Simulation summary

Compound  Symmetry  System  Functional  Remark  Result  observed
VAl  Cmmm  -  optB88-vdW  -  volume 14.2 Å³ per atom  -
SrCdZn₂In  Imm2  -  HSE06  -  volume 24.3 Å³ per atom  -
Y₂CN₂O₂  P6₃/mmc  -  HSE06+BSE  -  E_b^exc of the direct-exciton ground state 0.851 eV; refractive index at λ = 589 nm from the Bethe–Salpeter equation 1.986  -
MgHf3N4  Pm-3m  +2.4% shear strain between [001] and [110]  PBEsol  -  electronic DOS in a window of about ±0.2 eV centered on the Fermi energy 0.150 states/eV per atom; ΔE vs. the undeformed cell 3.355 meV per atom; shear stress 4.060 GPa  -
BaSrGa₂Al₂  P4mm  -  r2SCAN  -  calculated band-gap energy 0.00 eV  -
Ga₅AlN₆  P31m  -  HSE06  -  calculated band-gap energy 3.59 eV  -
SrRuP  P4/nmm  -  GAM  -  electronic DOS in a window of about ±0.4 eV centered on the Fermi energy 0.528 states/eV per atom  -
perovskite bismuth indate  Pna2₁  -  PBEsol  -  volume 14.0 Å³ per atom  volume = 13.99 Å³/atom (diffraction)
CaIrSn  P4/nmm  -  PBEsol  -  elastic tensor component C33 109.7 GPa; elastic tensor component C44 20.63 GPa; Hill-averaged Poisson ratio 0.286; polycrystalline longitudinal elastic wave velocity v_l 3.744 km s⁻¹; isotropic aggregate V_S 2.050 km s⁻¹; Debye temperature Θ_D from the average sound velocity 241.0 K  -
Y2AgSn  P4/mmm  -  WC  doubtful: it includes the strain energy of another functional's geometry  formation energy from the elements -0.57 eV per atom  -
La₄As  Pm3̄m  -  PBEsol  -  volume 37.9 Å³ per atom  -
BaSrSc₂Se₆  Cm  on the lattice of BaSrSc2Te6  WC  -  calculated band-gap energy 2.04 eV  -
PdNiInSn  F4̄3m  -  PBEsol  -  electronic DOS in a window of about ±0.2 eV centered on the Fermi energy 0.328 states/eV per atom; average band velocity magnitude at E_F 8.089 10⁵ m/s; isotropic shear modulus μ (Hill approximation) 23.22 GPa; E_VRH 65.74 GPa; ħω_p (directional average) 6.021 eV; direction-averaged ρλ 11.62 10⁻¹⁶ Ω m²  -
RbCdIrBr₄Cl₂  C2  +1.2% biaxial strain in the (100) plane  r2SCAN  -  volume 33.4 Å³ per atom  -
Cd₂OTe  I4̄2d  -1.5% biaxial strain in the (001) plane  HSE06  -  calculated smallest direct gap 0.653 eV; ΔE vs. the undeformed cell 1.453 meV per atom; average in-plane stress (tensile positive) -0.663 GPa  -
Cs₂Ag₂ZrS₄  C222  -  r2SCAN  doubtful  CBM effective mass 0.61 m_e  -